Formula & Space group & System & Method & Remark & Average volume per atom [Å^3/atom] & lab value \\
\hline
tetragonal ordered HgS0.25Se0.25Te0.5 & I-42m & - & optB88-vdW & - & 32.4 & - \\
tetragonal TaNi$_{3}$ & - & - & r²SCAN & - & 12.0 & volume = 12.26 Å³/atom (diffraction) \\
monoclinic Zn$_{3}$Al & C2/m & (010) plane strained biaxially by +1% & HSE & doubtful: the k-mesh, or the interpolation on it, may be too coarse & 15.7 & - \\
monoclinic Ca$_{3}$CoC$_{4}$ & C2/m & (100) plane strained biaxially by -1% & r²SCAN & - & 15.1 & - \\